Calculated properties

Within vdW-DF3-opt2, Ruddlesden–Popper Sr3Ti2O7 is found to have a volume of 12.9 Å³/atom. As measured, it has a volume of 12.92 Å³/atom (diffraction).
cubic ErPt3 (Pm-3m, No. 221) was studied in PBE+D3, where its lattice constant a equals 4.051 Å. As measured, it has a = 4.052 Å (X-ray powder diffraction).
tetragonal VMoO5 (P4/n, No. 85) was studied in optB86b-vdW, where its volume equals 13.3 Å³/atom. Experiment gives VMoO5 (P4/n) a volume of 13.30 Å³/atom (diffraction).
rhombohedral Ni3S2 (R32, No. 155) was studied in r2SCAN-L, where its volume equals 13.4 Å³/atom. In experiments on Ni3S2 (R32), the volume is 13.50 Å³/atom (diffraction).